AgPt in P4/mmm / optB88-vdW / density of states within about 0.4 eV of the Fermi level 0.695 states/eV per atom
layered LiCoO2 in R-3m, at 6 GPa / DFT-PBEsol (remark: without LO-TO splitting) / top optical phonon 605 cm⁻¹ [expt.: LiCoO2 (R-3m) at ambient pressure: highest zone-centre phonon = 594 cm⁻¹ (powder, Raman mapping)]
Ni3Sn in P63/mmc / SevenNet-0 (machine-learned potential) / volume 13 Å³ per atom [expt.: volume = 12.89 Å³/atom (diffraction)]
NiAs-type PtSn, P = 6 GPa / optB88-vdW / density of states within about 0.2 eV of the Fermi level 0.380 states/eV per atom / mean Fermi velocity 9.396 10⁵ m/s
Li4HCl3 in Pm-3m / DFT-PBEsol / calculated band gap 4.7 eV
WRuSi in F-43m / DFT-r2SCAN (remark: without LO-TO splitting) / top optical phonon 315 cm⁻¹
InScN2 in P-4m2, in the InGaN2 lattice / DFT (LDA) (remark: doubtful) / birefringence (extraordinary less ordinary index) -0.018
GaInN2 in I-42d, in the ScInN2 lattice / DFT-PBEsol / mean distance to the nearest neighbour 2.084 Å / mean distance from the Ga site to its 4 nearest neighbours 2.035 Å